{"formula": "Ca2GeO4", "sg": "P-3m1", "experimental value": "Ca2GeO4 (Pnma): volume 14.46 Å³/atom (295 K, diffraction)", "xc": "rigid-ion Morse (force field)", "volume [Å³ per atom]": 14.2}
{"formula": "gallium(II) selenide (GaSe)", "case": "two-dimensional (2D) nanosheet", "xc": "DFT (PBE)", "electron affinity [eV]": 4.01}
{"formula": "CMoN2Ta2", "sg": "Amm2", "xc": "DFT-LDA", "formation energy [eV per atom]": -1.02}
{"formula": "MgZn3O4", "sg": "Pm", "case": "+4.5% shear strain between [100] and [001]", "xc": "DFT (PBE)", "hole mass (harmonic mean over directions) [m_e]": 0.657, "energy relative to the unstrained cell [meV/atom]": 3.010, "shear stress [GPa]": 1.737}